Calculated properties

MACE-MPA-0 (machine-learned potential) gives CaZnTi₂O₆ in No. 123 a formation energy of -2.63 eV/atom. r2SCAN gives ordered Sc₀.₅In₀.₅N in No. 25 (remark: doubtful: it includes the strain energy of another functional's geometry) a formation energy of -1.04 eV/atom. PBE gives YRh₂Ge₂ in No. 139 (remark: doubtful: it includes the strain energy of another functional's geometry) a formation energy of -0.83 eV/atom. LDA gives CrTiC2 in R-3m (remark: doubtful: it includes the strain energy of another functional's geometry) a formation energy of -0.42 eV/atom. PBE gives Pb₇S₄Se₃ in No. 166 a formation energy of -0.55 eV/atom. PBEsol predicts that LiCdO₂ in No. 166 has a formation energy of -1.07 eV/atom. SevenNet-0 (machine-learned potential) gives VGe₃ in No. 223 a formation energy of 0.11 eV/atom. PBEsol+D3 predicts that Cd₆SeTe₅ in No. 164 (remark: doubtful: it includes the strain energy of another functional's geometry) has a formation energy of -0.30 eV/atom. LDA predicts that Pb₂ZnS₂Se in No. 8 has a formation energy of -0.56 eV/atom. rev-vdW-DF2 gives rhenium ditelluride (ReTe₂) in No. 205 a formation energy of 0.25 eV/atom. rVV10 gives PbWS₂Se₂ in No. 8 a formation energy of -0.34 eV/atom. MACE-MPA-0 (machine-learned potential) predicts that ZnCuOS in Pmmm has a formation energy of -0.35 eV/atom. PBEsol gives ScLuY₂O₆ in No. 121 a formation energy of -3.00 eV/atom. PBE predicts that Co2CuAs in Pnma has a formation energy of 0.10 eV/atom. PBE+U gives Li₂GeVO₄ in No. 31 a formation energy of -2.20 eV/atom. PBE predicts that PdNi₂Sn in No. 225 has a formation energy of -0.23 eV/atom. MACE-MPA-0 (machine-learned potential) predicts that Hf3N4 in Fd-3m has a formation energy of -1.70 eV/atom. SevenNet-0 (machine-learned potential) gives PdPtZn2 in P4/mmm a formation energy of -0.56 eV/atom. PBE gives Fe₂Pt₃Ni₃ in No. 115 a formation energy of -0.19 eV/atom. SevenNet-l3i5 (machine-learned potential) predicts that IrNi₃Si₄ in No. 6 has a formation energy of -0.56 eV/atom. PET-OMat-S (machine-learned potential) gives Cd₅HgTe₆ in No. 156 a formation energy of -0.41 eV/atom. revPBE gives Cs₂LiAlH₆ in No. 225 a formation energy of -0.13 eV/atom. PET-MAD-S 1.6 (machine-learned potential) predicts that Hf₂ZrNbN₄ in No. 187 has a formation energy of -1.80 eV/atom. RPBE gives Ta₂S₅ in No. 55 (remark: doubtful: it includes the strain energy of another functional's geometry) a formation energy of -0.63 eV/atom. MACE-MPA-0 (machine-learned potential) gives CsAuBr2Cl in Cm a formation energy of -1.09 eV/atom. PBEsol predicts that Pt2InP in Pmn21 has a formation energy of -0.46 eV/atom. rev-vdW-DF2 gives AlBNP in No. 187 a formation energy of 1.46 eV/atom. Experimentally, TiB2 (P6/mmm) has a formation enthalpy of -314.9 kJ/mol (298 K, phase equilibria). LDA gives AlB2-type titanium diboride in No. 191 a formation energy of -1.15 eV/atom. rev-vdW-DF2 predicts that AlB₂Sb₃ in No. 42 has a formation energy of 0.79 eV/atom. revTPSS predicts that PbRuPAs in No. 156 (remark: doubtful: it includes the strain energy of another functional's geometry) has a formation energy of 0.19 eV/atom. RPBE predicts that MoIr in No. 187 has a formation energy of -0.20 eV/atom. LDA predicts that AuGa in P3m1 (remark: doubtful: it includes the strain energy of another functional's geometry) has a formation energy of -0.05 eV/atom.